Calculated properties

At the DFT (PBE) level, monoclinic tungsten trioxide (#14) (P = 4 GPa) shows a longest O bond length in the first coordination shell of 2.102 Å and a volumetric strain of -7.908 %.

At the PET-MAD-S 1.6 (machine-learned potential) level, Al2C3Zr5 (#166) ((0001)-plane biaxial strain: -1%) shows a strain energy of 3.310 meV/atom and a mean in-plane stress (negative in compression) of -3.254 GPa.

According to DFT (PBE), ordered Sn0.25Ge0.75S (#6) (remark: doubtful) has an electron effective mass m* of 0.25 mₑ.

According to r2SCAN meta-GGA, MoO9W2 (#65) (remark: doubtful: it includes the strain energy of another functional's geometry) has a formation energy of -2.19 eV per atom.

According to DFT (PBEsol), Al2CuNi (#123) (remark: without LO-TO splitting) has a highest phonon wavenumber at q = 0 (without LO–TO splitting) of 357 cm-1.

According to DFT (PBEsol), AlAs3GaIn (#156) has a G_VRH of 35.08 GPa, a Hill Young's modulus E_H of 89.12 GPa, a C11 of 116.3 GPa, a C12 of 40.20 GPa and a C13 of 34.74 GPa.

At the DFT-LDA level, C3NSc4 (#221) shows a compression modulus of 186 GPa.

According to DFT (PBE), As7Co12Y2 (#174) has a largest atomic spin magnetic moment of 0.980 μB.

According to PBE+D3(BJ), AlBN2 (#187) has a cell volume per atom of 12.1 Å³ per atom.

At the DFT (PBEsol) level, MnFe2Ni3 (Pmmm) (-1.5% biaxial strain in the (100) plane) shows a mean density of states in a window of roughly ±0.2 eV centred on E_F of 1.081 states/eV per atom, a spin polarization around the Fermi energy of 28.86 %, a largest atomic spin magnetic moment of 2.362 μB, a strain energy of 7.130 meV/atom and a mean in-plane stress (negative in compression) of -7.163 GPa.

At the r2SCAN meta-GGA level, ZrCo6Ge4Si2 (P-6m2) shows a volumetric mass density of 8.075 g/cm3, an average nearest-neighbor distance ⟨d_NN⟩ of 2.395 Å, an a-axis length of 4.978 Å, a lattice parameter c of 7.586 Å and an average distance from the Zr site to its 20 nearest neighbors of 2.998 Å.

At the DFT (PBE) level, defect chalcopyrite zinc gallium selenide shows an electron effective mass m* of 0.13 mₑ.

According to DFT (PBE), ordered Si0.5Sn0.5 (#216) (+2% strain applied along the [111] axis) has an a-axis length of 6.096 Å, a volumetric mass density of 4.306 g/cm3, an average nearest-neighbor distance ⟨d_NN⟩ of 2.633 Å, a minimum first-shell coordination distance d_min of Si of 2.633 Å, a longest Si bond length in the first coordination shell of 2.659 Å and an average Poisson strain of -0.325 %.

According to DFT-LDA, cassiterite (tin dioxide) has a computed minimum direct band gap of 0.753 eV. When SnO2 (P42/mnm) is measured, the band gap is 3.7 eV (rutile).

At the MACE-MPA-0 (machine-learned potential) level, Se4SnZr (#74) ((100)-plane biaxial strain: +2%) shows a cell volume per atom of 29.1 Å³ per atom.

At the r2SCAN meta-GGA level, a two-dimensional structure of Hf2S3Se3Sn (ε_biax = -3% in plane) shows an electron effective mass m* of 0.35 mₑ.

At the DFT (PBEsol) level, BaCdFeH6 (#216) shows a lowest ω_opt(Γ) (< 0 if imaginary) of 32.61 cm-1 and an orientationally averaged electronic relative permittivity ε_r,∞ of 7.486.

At the WC level, ordered CsI0.5Br0.5 (#225) shows a G_VRH of 7.43 GPa, a Hill Young's modulus E_H of 19.14 GPa, a C11 of 29.29 GPa, a C12 of 7.88 GPa and a C44 of 5.80 GPa.

At the DFT (PBEsol) level, Au2Cl3P3Ta2 (#38) shows a computed E_gap of 0.00 eV.

According to r2SCAN meta-GGA, LuO3Y (#156) has a cell volume per atom of 12.9 Å³ per atom.

At the PET-OMat-S (machine-learned potential) level, GePb (#216) ((110)-plane biaxial strain: +1.5%) shows a strain energy of 3.620 meV/atom and a mean in-plane stress (negative in compression) of 1.215 GPa.

At the MACE-MPA-0 (machine-learned potential) level, klockmannite copper(II) selenide (#194) ((0001)-plane biaxial strain: -1.5%) shows a cell volume per atom of 20.1 Å³ per atom. When unstrained CuSe (P63/mmc) is measured, the volume is 19.31 Å³/atom (diffraction).

At the DFT (PBEsol) level, half-Heusler MnNiSb (#216) shows a mean density of states in a window of roughly ±0.2 eV centred on E_F of 0.240 states/eV per atom, an average v_F of 8.179 10⁵ m/s, a spin polarization around the Fermi energy of 93.31 %, a G_VRH of 55.60 GPa, a Hill Young's modulus E_H of 145.6 GPa and a C11 of 193.6 GPa.

At the EAM (force field) level, AgAl (#6) ((001)-plane biaxial strain: +3%) shows a cell volume per atom of 17.0 Å³ per atom. When unstrained AgAl (R-3m) is measured, the volume is 17.18 Å³/atom (diffraction).

At the r2SCAN meta-GGA level, O5TaV (#62) (ε_biax = -3.6% in the (001) plane, all other strains zero) shows a strain energy of 38.31 meV/atom and a mean in-plane stress (negative in compression) of -9.974 GPa.

According to r2SCAN meta-GGA, Ga3N2As (P3m1) (-1% biaxial strain in the (0001) plane) has a perpendicular strain ε_⊥ along the (0001) normal of 0.489 %.

At the vdW-DF-cx level, BiCuLi (#216) shows a mean density of states in a window of roughly ±0.2 eV centred on E_F of 0.458 states/eV per atom and an average v_F of 7.291 10⁵ m/s.

At the PET-OMat-S (machine-learned potential) level, Cs2PbSnI6 (P4/mmm) shows a lowest ω_opt(Γ) (< 0 if imaginary) of -36.27 cm-1.

At the DFT (PBEsol) level, In2GaAlO6 (R3) (+2% uniaxial strain along [0001]) shows an a-axis length of 5.182 Å, a lattice parameter c of 13.85 Å, a volumetric mass density of 6.533 g/cm3, an average nearest-neighbor distance ⟨d_NN⟩ of 1.959 Å, a minimum first-shell coordination distance d_min of Al of 1.896 Å and a longest Al bond length in the first coordination shell of 2.009 Å.

According to optB88-vdW, NaLiAl2O4 (C2221) has an electron effective mass m* of 0.45 mₑ.

According to HSE06 hybrid DFT, stannite-type CoCu2S4Si has a magnetic moment per atom of 0.00 μ_B/atom.

According to rSCAN, Bi6Se2Te7 (#12) (remark: doubtful: it includes the strain energy of another functional's geometry) has a formation energy of -0.29 eV per atom.